Simulation summary

In experiments on bulk SSeZr (alloy, P-3m1), the band gap is 1.32 eV (optical absorption). HSE06@PBE gives a 2D sheet of SSeZr [P3m1] (2 layers) a theoretical E<sub>gap</sub> of 1.39 eV. DFT-r2SCAN gives a (001) film of Fe (about 14 Å thick, with Cu for the outermost Fe) a theoretical E<sub>gap</sub> of 0.00 eV. In experiments on bulk AlP (F-43m), the band gap is 2.45 eV (300 K, indirect). DFT-PBEsol gives the (0001) surface of AlP [R-3m] (13.2 Å film) a theoretical E<sub>gap</sub> of 0.00 eV. DFT-PBE gives a film with its surfaces parallel to the (110) planes of AlCo (about 8 Å thick, with Ga for the outermost Al) a theoretical E<sub>gap</sub> of 0.00 eV. DFT-r2SCAN gives the (001) surface of Cu<sub>3</sub>Ni<sub>2</sub> [C2/m] (8.0 Å film) a theoretical E<sub>gap</sub> of 0.00 eV. DFT-PBE gives the (001) surface of HfMgO<sub>5</sub>Ti [C2/m] (10.1 Å film) a theoretical E<sub>gap</sub> of 1.70 eV. DFT-HSE06 predicts that the (110) surface of half-Heusler ScAuSn [F-43m] (4.6 Å film) has a theoretical E<sub>gap</sub> of 0.76 eV. DFT-r2SCAN predicts that a film with its surfaces parallel to the (10-10) planes of AsGa (about 10 Å thick) has a theoretical E<sub>gap</sub> of 1.35 eV. PBE0 predicts that Al<sub>6</sub>As<sub>3</sub>P<sub>2</sub>Sb [Cm] has a theoretical E<sub>gap</sub> of 2.64 eV. PBE+D3(BJ) gives a 2D sheet of Cl<sub>2</sub>HfP<sub>2</sub>Zr [Pm] (2 layers) a theoretical E<sub>gap</sub> of 1.20 eV. When bulk HgSe (F-43m) is measured, the band gap is 0.0 eV (zero-gap material). DFT-HSE06 gives the (110) surface of tiemannite (HgSe) (20.0 Å film) a theoretical E<sub>gap</sub> of 0.51 eV. DFT-PBE gives the (100) surface of Sc2In2AlN5 [C2/m] (4.6 Å film) a theoretical E<sub>gap</sub> of 0.00 eV. HSE06@PBE gives the (11-20) surface of AlGaInP<sub>3</sub> [P3m1] (7.9 Å film) a theoretical E<sub>gap</sub> of 2.01 eV. As measured, bulk PbS (Fm-3m) has a band gap of 0.41 eV (bulk). PW91 gives the (10-10) surface of PbS [P6<sub>3</sub>mc] (10.7 Å film) a theoretical E<sub>gap</sub> of 0.82 eV. PBE0 gives Hf3GeO8 [C2/m] a theoretical E<sub>gap</sub> of 4.62 eV. Experiment gives bulk Pd (phase not stated) a band gap of 0 eV (a metal, no gap). DFT (LDA) predicts that the (10-10) surface of hcp Pd [P6<sub>3</sub>/mmc] (9.4 Å film) has a theoretical E<sub>gap</sub> of 0.00 eV. DFT (LDA) predicts that thortveitite (Sc2Si2O7) [C2/m] has a theoretical E<sub>gap</sub> of 4.43 eV. As measured, bulk TiO2 (anatase, I41/amd) has a band gap of 3.2 eV (bulk). DFT-HSE06 gives the (001) surface of baddeleyite-type TiO2 [P21/c] (12.3 Å film) a theoretical E<sub>gap</sub> of 4.22 eV. Experimentally, CdSe (P63mc) has a band gap of 1.8 eV (0 K). HSE06@PBE predicts that wurtzite CdSe has a theoretical E<sub>gap</sub> of 1.47 eV. DFT-r2SCAN gives the (10-10) surface of PtSeTe [P-3m1] (6.8 Å film) a theoretical E<sub>gap</sub> of 0.00 eV. DFT-PBE predicts that the (11-20) surface of HfPSbTi [P6<sub>3</sub>mc] (5.6 Å film) has a theoretical E<sub>gap</sub> of 0.00 eV. revPBE predicts that AlAsGa<sub>3</sub>P<sub>3</sub> [Cm] has a theoretical E<sub>gap</sub> of 1.52 eV. DFT-PBEsol gives the (100) surface of laurionite-type BrHOPb (7.3 Å film) a theoretical E<sub>gap</sub> of 2.84 eV. As measured, bulk PbSe (Fm-3m) has a band gap of 0.26 eV (295 K, optical absorption edge). DFT-HSE06 gives the (110) surface of rock-salt PbSe [Fm-3m] (8.8 Å film) a theoretical E<sub>gap</sub> of 1.77 eV.